Simulation summary

r2SCAN predicts that cotunnite (PbCl2) in Pnma (+0.8% uniaxial strain along [100]) has a V/N of 26.8 Å³ per atom. In experiments on unstrained PbCl2 (Pnma), the volume is 25.91 Å³/atom (diffraction).